| formula | symmetry | case | measured | theory | remark | calculated bandgap [eV] |
|---|---|---|---|---|---|---|
| cubic Nb3W | Pm-3n, No. 223 | [001], [110] shear strain component = +2.25% | - | DFT (PBEsol) | - | 0.00 |
| hexagonal Sc2GeS | P63/mmc, No. 194 | - | - | vdW-DF3-opt2 | - | 0.00 |
| hexagonal Zr2In | P63/mmc, No. 194 | - | - | revTPSS | - | 0.00 |
| trigonal Ti3S2Se3Te | P3m1, No. 156 | [11-20], [1-100] shear strain component = +3.6% | - | rVV10 | - | 0.00 |
| rhombohedral ordered In0.5Ga0.5Sb | R3m, No. 160 | - | In0.5Ga0.5Sb (alloy, F-43m): band gap = 0.43 eV | TASK | doubtful: the gap is so narrow that the bands may be crossed or inverted | 0.12 |
| Cs3TaO2S2 | Imm2 | - | - | HSE06 hybrid DFT | - | 4.01 |
| tetragonal LaYBi | P4/nmm, No. 129 | - | - | DFT (PBEsol) | - | 0.00 |
| TiAg2 | P4/nmm | - | - | vdW-DF-C09 | - | 0.00 |
| A15 W3Si | - | - | band gap = 0 eV (A15, a metal, no gap) | AM05 | - | 0.00 |
| rhombohedral BaRhAu2 | R-3m, No. 166 | - | - | DFT-LDA | - | 0.00 |
| LiCd2GaO4 | I-42m | - | - | HISS | - | 3.34 |
| cubic ZrNi4Cu | F-43m, No. 216 | - | - | HSE06 hybrid DFT | - | 0.00 |
| rhombohedral Ca2AsI | R-3m, No. 166 | in the unit cell of Ca2PI | - | HSEsol | - | 1.90 |
| tetragonal Li4CaN2 | I41/amd, No. 141 | in the unit cell of Li4SrN2 | - | HSE06 hybrid DFT | - | 1.97 |
| monoclinic ZrSe2I2 | C2/m, No. 12 | - | - | r2SCAN+D3(BJ) | - | 1.40 |
| trigonal BaLaCu2Sb2 | P-3m1, No. 164 | - | - | HSE06 hybrid DFT | - | 0.00 |
| orthorhombic ScInO3 | Pna21, No. 33 | - | - | r2SCAN meta-GGA | - | 3.33 |
| beta-Al2TiO5 | Cmcm | +2% uniaxial strain along [001] | - | HISS | - | 5.61 |
| tetragonal ordered CuS0.5Te0.5 | P-4m2, No. 115 | (100) in-plane biaxial strain of +0.8% | - | HSE06 hybrid DFT | - | 0.00 |
| Al2B4N5Sb | R3 | - | - | r2SCAN meta-GGA | - | 3.01 |
| 1T-VSe2 | P-3m1 | +3% shear strain between [1-100] and [11-20] | - | HISS | - | 0.00 |
| Ga2Te5 | I4/m | - | Ga2Te5 (I4/m): smallest direct gap = 1.36 eV (film, optical absorption corrected for scattering) | HLE17 | - | 1.36 |
| RbCrS2 | R3m | +2% biaxial strain in the (10-10) plane, other dimensions held | - | PBEsol0 | doubtful: the step to a band edge, which was taken from another method's bands, may not hold here | 2.99 |
| hexagonal AlNb2B6 | P6/mmm, No. 191 | in the unit cell of MgNb2B6 | - | r2SCAN+rVV10 | - | 0.00 |
| monoclinic In2Al3GaP4Sb2 | Cm, No. 8 | - | - | rSCAN | - | 0.32 |
| LaScAl2 | Fm-3m | - | - | HISS | - | 0.00 |
| tetragonal Rb2CaMgBi2 | P-4m2, No. 115 | - | - | HSE06 hybrid DFT | - | 1.07 |
| tetragonal ordered Sn0.25Si0.75 | P-4m2, No. 115 | - | - | r2SCAN meta-GGA | - | 0.39 |
| tetragonal CaCu2Sn | P4/mmm, No. 123 | in the unit cell of CaPd2Sn | - | HSE06 hybrid DFT | - | 0.00 |
| monoclinic Ca5B3O9F | Cm, No. 8 | - | - | HSE06 hybrid DFT | - | 6.05 |
| tetragonal CuAgMnSbS4 | I-4, No. 82 | - | - | PBEsol+DMFT | - | 0.00 |
| tetragonal KAlTe2 | I4/mcm, No. 140 | - | - | DFT-LDA | - | 1.52 |